Benchmark for stangersite (SnGeS3)

### Band gap
| source | value | notes |
|---|---|---|
| lab | 2.23 eV | - |
| GGA-PBE | 1.62 eV | calculated |

### Volume
| source | value | notes |
|---|---|---|
| lab | 24.47 Å³/atom | diffraction |
| GGA-PBE | 27.9 Å³/atom | calculated |

### Density
| source | value | notes |
|---|---|---|
| lab | 3.879 g/cm³ | monoclinic, calculated from X-ray cell |
| GGA-PBE | 3.37 g/cm³ | calculated |